Task: estimate the r2SCAN meta-GGA result for YZrGa3 (Cmcm).
Answer: shear modulus 40 GPa and Young's modulus 104 GPa

Task: estimate the TASK result for barytocalcite barium calcium carbonate.
Answer: calculated excess of the least direct gap over the band gap in TASK 0.04 eV

Task: estimate the HSE06 hybrid DFT result for Tl2BaCr2O8 (R-3m).
Answer: calculated least direct gap 4.05 eV, density 5.85 g/cm³ and energy above competing phases -2 meV/atom

Task: estimate the r2SCAN meta-GGA result for Mn3Zn5 (Cmmm).
Answer: volume 14.1 Å³/atom

Q: What does r2SCAN meta-GGA give for zinc silicate phase III?
A: The energy of a vacancy of O in a face is 4.21 eV.

Task: estimate the r2SCAN+rVV10 result for Na3SiTe3 (P21/c).
Answer: net magnetic moment 0.00 μB/atom

Q: What does r2SCAN meta-GGA give for the (301) surface of Bi12SnO20 (I23)?
A: The surface energy is 0.60 J/m2.

Q: What does r2SCAN+rVV10 give for the LuScO2 (10-11) surface (R-3m)?
A: The surface energy is 1.50 J/m2.

Q: What does DFT (PBEsol) give for ThCuIn (F-43m)?
A: The bulk modulus is 93 GPa.

Task: estimate the HSE06 hybrid DFT result for KLi6TaO6 (R-3m).
Answer: calculated band gap 6.21 eV

Q: What does HSE06+D3 give for Cd2ZnO3 (P-3m1)?
A: The net magnetic moment is 0.00 μB/atom.

Task: estimate the r2SCAN meta-GGA result for the (211) surface of CsCl-type CaPd (Pm-3m).
Answer: surface energy 0.80 J/m2

Q: What does HSE06 hybrid DFT give for Ag8Cd15Al8WO32 (I-4)?
A: The calculated band gap is 0.00 eV.

In the lab, GaP (F-43m) shows a volume of 20.24 Å³/atom (diffraction).
Task: estimate the r2SCAN+rVV10 result for wurtzite gallium phosphide.
Answer: volume 20.1 Å³/atom

Task: estimate the revTPSS result for Ni7Si3 (C2/m).
Answer: net magnetic moment 0.00 μB/atom

Q: What does HSE06 hybrid DFT give for titanium nitride fluoride (TiNF) (Pmmn)?
A: The calculated band gap is 1.74 eV.